HfO2 (space group P42/nmc), (102) surface by r²SCAN => ionization potential (IP) 7.21 eV
BaMn3O6 (space group C2) by r²SCAN => max. atomic moment 3.20 μ_B, saturation magnetization 0.10 T, energy of the lowest non-ferromagnetic order relative to the ferromagnetic state -26 meV per magnetic atom
ZnAg2GeTe4 (space group I-4) by HSE06 => valence-band N_v*K* at the HSE06 level 0.9, smallest eigenvalue of the HSE06 hole effective mass tensor 0.23 m_e, HSE06 hole effective mass along the heaviest direction 0.44 m_e, minimum vertical separation between the two highest valence bands near the VBM (HSE06) 0.07 eV, assured hole complexity factor calculated with the HSE06 hybrid functional 0.9, assured hole density-of-states effective mass (HSE06) 0.32 m_e
AgGaSeS (space group Cc) by HSE06 => theoretical E_g (direct) 1.78 eV, theoretical energy gap including spin-orbit interaction 1.75 eV, volumetric mass density 5.13 g/cm³, signed distance to the hull of all other phases (positive above) 4 meV per atom; vs expt.: AgGaSeS (alloy, I-42d): band gap = 2.33 eV (nanostructure, UV-vis absorption edge extrapolation)
NbRbOI4 (space group C2) by r²SCAN => elastic shear modulus 7 GPa, elastic modulus (E) 17 GPa
NaNi47Cu16 (space group I4/mmm) by r²SCAN => max. atomic moment 0.70 μ_B, saturation magnetization 0.46 T, Fermi-level spin polarization magnitude 62 %, energy of the lowest non-ferromagnetic order relative to the ferromagnetic state 17 meV per magnetic atom
Gd3Si2O8Br (space group Pnma) by r²SCAN => formation enthalpy -3.39 eV per atom
PbPd2La2 (space group P4/mbm), (211) slab by r²SCAN => surface energy σ 0.91 J m⁻²
GaPt3Sc4 (space group Im-3m) by r²SCAN => volumetric mass density 9.68 g/cm³, signed distance to the hull of all other phases (positive above) 32 meV per atom, cohesive energy 5.65 eV per atom, density of states at the Fermi level 0.48 per eV per atom
Co9CeSi4 (space group I4/mcm) by r²SCAN => theoretical bandgap 0.00 eV; vs expt.: band gap = 0 eV (a metal, no gap)
NbTi5C3 (space group C2/m), (021) slab by r²SCAN => surface energy σ 2.75 J m⁻²
Zn7Hf8SbF48 (space group P-1) by PBE0 => volumetric mass density 4.67 g/cm³, signed distance to the hull of all other phases (positive above) 41 meV per atom
WP2O7 (space group Pa-3), pH: 7 by a Pourbaix diagram (r²SCAN+U, with tabulated energies of ions and oxides) => Gibbs free energy relative to the stable Pourbaix phases at 1.23 V and pH 7 0.46 eV per atom, fraction of atoms, not counting oxygen and hydrogen, that pass into solution or the gas phase at pH 7 and a potential of 1.23 V 100 %, Pilling–Bedworth ratio for the O-containing solids formed at pH 7 and 1.23 V 0.0
silver orthosilicate (Ag4SiO4) (space group P42/n) by HISS => theoretical bandgap energy E_g from HISS 2.50 eV, theoretical E_g^dir − E_g (HISS) 0.58 eV
Mg2Li3SbO6 (space group C2/m) by r²SCAN+rVV10 => compression modulus 113 GPa
antiferroelectric PZO, Sn on the O site by the study of a defect (r²SCAN, along one configuration coordinate) => full width at half-maximum (FWHM) of the defect-related PL band at 300 K 0.53 eV, Huang-Rhys factor of the defect 26.4